When monoclinic ScAl3N4 (space group Cm, monoclinic) is calculated with DFT (r2SCAN), the cell volume per atom is 11 Å^3/atom. We ran r2SCAN+U on triclinic CoSeO4·5H2O (space group P-1, triclinic) and found that its cell volume per atom is 9 Å^3/atom. We ran optB86b-vdW on trigonal BiGeTe3 (space group P-31m, trigonal) and found that its cell volume per atom is 34 Å^3/atom. When cubic MgO (magnesium oxide) (space group Fm-3m, cubic) is calculated with r2SCANh, the cell volume per atom is 9 Å^3/atom. When MgO (Fm-3m) is measured, the volume is 9.34 Å³/atom (diffraction). We ran r2SCAN+rVV10 on LaSb3Te6 (space group P21/m) and found that its cell volume per atom is 34 Å^3/atom. When cubic LiCaBi (space group F-43m, cubic) is calculated with DFT (r2SCAN), the cell volume per atom is 31 Å^3/atom. When orthorhombic Sc5Co (space group Cmcm, orthorhombic) is calculated with DFT (r2SCAN), the cell volume per atom is 22 Å^3/atom. When CdIn4Sb4S (space group Cm) is calculated with r2SCAN+rVV10, the cell volume per atom is 33 Å^3/atom. We ran DFT (r2SCAN) on cubic Zr2ReIn (space group Fm-3m, cubic) and found that its cell volume per atom is 20 Å^3/atom. We ran r2SCAN+rVV10 on monoclinic CoH6C4O6 (space group P2_1/c, monoclinic) and found that its cell volume per atom is 9 Å^3/atom. Experimentally, it has a volume of 10.01 Å³/atom (298 K, diffraction). When tetragonal Ni2PdP (space group I-4, tetragonal) is calculated with DFT (r2SCAN), the cell volume per atom is 12 Å^3/atom. We ran r2SCAN+rVV10 on tetragonal CuAu2NbTe4 (space group P-42m, tetragonal) and found that its cell volume per atom is 28 Å^3/atom. When FeB-type LaCu is calculated with DFT (r2SCAN), the cell volume per atom is 25 Å^3/atom. When Cu2GaAlSe4 (space group I-4) is calculated with DFT (r2SCAN), the cell volume per atom is 22 Å^3/atom. When tetragonal MgGa2HfN4 (space group I-42m, tetragonal) is calculated with DFT (r2SCAN), the cell volume per atom is 13 Å^3/atom. When cubic MgFeCr4O8 (space group F-43m, cubic) is calculated with hybrid DFT (HSE06), the cell volume per atom is 10 Å^3/atom.